Computed values

- B2 TaMo: PBEsol volume per atom 16 Å3/atom
- LuOs3B2 in No. 191, (10-10) in-plane biaxial strain of -1.6%: r2SCAN volume per atom 13 Å3/atom; vs experiment: unstrained LuOs3B2 (P6/mmm): volume 13.16 Å³/atom (diffraction)
- Ta2NbN3 in No. 143, -0.8% strain applied along the [11-20] axis: SevenNet-0 (machine-learned potential) volume per atom 12 Å3/atom
- MoSiC2 in No. 115: LAK volume per atom 12 Å3/atom
- Ga2NP in No. 160: PBE volume per atom 16 Å3/atom
- Zr3Ge3N8 in No. 146, (0001) in-plane biaxial strain of +1.6%: SevenNet-l3i5 (machine-learned potential) (remark: doubtful: it relaxed to a cell whose proportions differ from the given one's by over 8%) volume per atom 13 Å3/atom
- SrSnBi2 in No. 139, +1.6% strain applied along the [110] axis: PBEsol volume per atom 30 Å3/atom
- B2 MgY: PBEsol volume per atom 27 Å3/atom; vs experiment: volume 27.65 Å³/atom (diffraction)
- ordered CdS0.5Se0.25Te0.25 in No. 156: Stillinger-Weber (force field) volume per atom 28 Å3/atom
- FeIrNi2 in No. 25, at a pressure of 3 GPa: CHGNet 0.3.0 (machine-learned potential) volume per atom 12 Å3/atom
- MnFeNi6 in No. 123, (001) in-plane biaxial strain of -1.2%: PET-OMat-S (machine-learned potential) volume per atom 11 Å3/atom
- SnMgO2 in No. 129: AM05 volume per atom 14 Å3/atom
- Sn4S3Se5 in Cm, -3% biaxial strain in the (010) plane: PET-OMAD-S+D3(BJ) (machine-learned potential) volume per atom 22 Å3/atom
- manganese gallium nitride (Mn3GaN) in No. 221, FM spin arrangement: PBEsol volume per atom 10 Å3/atom; vs experiment: Mn3GaN (Pm-3m): volume 11.85 Å³/atom (diffraction)
- MgZn6O7 in No. 44, (001) in-plane biaxial strain of +3%: PBE volume per atom 13 Å3/atom
- BiAl3O6 in R3: BLYP volume per atom 11 Å3/atom
- magnesium selenate (MgSeO4) in No. 63: PBE volume per atom 13 Å3/atom
- Li2TaNbO6 in R-3: SevenNet-l3i5+D3(BJ) (machine-learned potential) volume per atom 11 Å3/atom
- cotunnite-type calcium difluoride: PW91 volume per atom 13 Å3/atom; vs experiment: CaF2 (Fm-3m): volume 13.59 Å³/atom (diffraction)
- Mg2ZnAs2 in No. 139: PBEsol volume per atom 23 Å3/atom
- Pb2MgSe2Te in No. 164, +2.4% strain applied along the [0001] axis: r2SCAN volume per atom 28 Å3/atom
- Ru2PtNi in C2/m: MACE-MPA-0 (machine-learned potential) volume per atom 14 Å3/atom
- Bi2FeAlO6 in No. 225: PBEsol volume per atom 11 Å3/atom
- PdTaNbS6 in No. 8, +0.75% strain applied along the [010] axis: PBE+D3(BJ) volume per atom 19 Å3/atom
- Sc3Y2N5 in Immm: PBE volume per atom 13 Å3/atom
- Lu2Y3V2O12 in No. 12: PBE+U volume per atom 13 Å3/atom
- GeSi4 in R3m: GFN1-xTB (tight binding) volume per atom 22 Å3/atom
- strontium manganese trioxide (SrMnO3) in No. 221: PBEsol (remark: not the ground state) volume per atom 11 Å3/atom; vs experiment: SrMnO3 (P63/mmc): volume 11.64 Å³/atom (diffraction)
- ordered Ta0.5Nb0.5P in No. 44: PBEsol volume per atom 16 Å3/atom
- wurtzite CdO in P63mc, +2% biaxial strain in the (11-20) plane: PET-OMat-S (machine-learned potential) volume per atom 17 Å3/atom; vs experiment: unstrained CdO (Fm-3m): volume 12.95 Å³/atom (diffraction)
- Ba2SnTiO6 in No. 123: rigid-ion Morse (force field) volume per atom 13 Å3/atom
- AlBN2 in No. 25, at a pressure of 2 GPa: LDA volume per atom 10 Å3/atom